Formula, Space group, Case, Theory, Remark, Result, expt.
kesterite-type CZTSe, -, under +2.25% shear between [110] and [001], PET-OMat-S (machine-learned potential), -, strain energy Es 1.250 meV atom⁻¹; τ 0.741 GPa, -
Al5P4As, I-4, -2.4% strain applied along the [001] axis, r²SCAN, -, V/N 20.8 Å³ per atom, -
LaAs (lanthanum arsenide), F-43m, -, GGA-PBE, -, formation energy -1.09 eV atom⁻¹, "LaAs (NaCl structure, Fm-3m): formation enthalpy = -73 kcal/mol"
fcc nickel, -, -, LDA, -, mean density of states in a window of roughly ±0.2 eV centred on EF 1.653 states/eV per atom; average Fermi velocity 2.835 10⁵ m/s; spin polarization P close to the Fermi level -78.30 %; Voigt–Reuss–Hill shear modulus 111.8 GPa; E_Hill 292.0 GPa; elastic stiffness constant C11 343.2 GPa, "shear modulus = 76 GPa (electroformed), Young's modulus = 206 GPa (fcc), C11 = 250 GPa (298 K)"
SiSn, R-3m, -, GGA-PBEsol, -, elastic stiffness constant C33 124.2 GPa; elastic stiffness constant C44 32.12 GPa, -
HfB, Fm-3m, on the lattice of HfC, optB88-vdW, -, mean density of states in a window of roughly ±0.2 eV centred on EF 0.501 states/eV per atom; average Fermi velocity 7.199 10⁵ m/s; Voigt–Reuss–Hill shear modulus 119.0 GPa; E_Hill 311.2 GPa; elastic stiffness constant C11 607.1 GPa; elastic stiffness constant C12 101.2 GPa, -
CdHg2S3, Cm, -, LDA, -, calculated bandgap energy 0.00 eV, -
RbBa2PCl2, P-6m2, at the lattice parameters of CsBa2PCl2, PET-OMat-S (machine-learned potential), -, minimum optical phonon frequency ω_min at the Γ point (imaginary modes negative) 31.90 cm-1, -
LaMnO3 (lanthanum manganite), Pnma, -, PBE+U, -, V/N 12.8 Å³ per atom, volume = 12.12 Å³/atom (diffraction)
DyPtBi, F-43m, -, GGA-PBE, not the ground state, V/N 26.0 Å³ per atom, -
pyrite-type germanium dioxide, -, under 12 GPa, CHGNet 0.3.0+D3(BJ) (machine-learned potential), without LO-TO splitting, highest optical phonon frequency at Γ 715 cm-1, "GeO2 (rutile-type, P42/mnm) at ambient pressure: highest zone-centre phonon = 873 cm⁻¹ (300 K, micro-Raman spectroscopy)"
Ge3Si, P6_3mc, -, GGA-PBEsol, -, minimum optical phonon frequency ω_min at the Γ point (imaginary modes negative) 49.49 cm-1, -
MnGeO3 (manganese metagermanate), R3c, -, mBJ, not the ground state, total magnetic moment per atom 1.00 μB/atom, -
Ga4Te2SeS, -, "atomically thin sheet, biaxially strained in plane by +1.2%", LDA, -, strain energy Es 2.195 meV atom⁻¹; mean in-plane stress (σxx + σyy)/2 (negative in compression) 1.034 N/m, -
KBiHf2O6, Amm2, ε_biax = +4.5% in the (001) plane, mBJ, -, calculated minimum direct energy gap 4.642 eV, -
NaAgO, F-43m, -, PET-MAD-S 1.6 (machine-learned potential), without LO-TO splitting, highest optical phonon frequency at Γ 244 cm-1, -